tetragonal indium(II) telluride in I4/mcm, #140, uniaxially strained by +0.8% along [001] / r2SCAN / mean atomic volume 33.4 A^3/atom; vs expt.: unstrained InTe (Fm-3m): volume 29.22 Å³/atom (diffraction)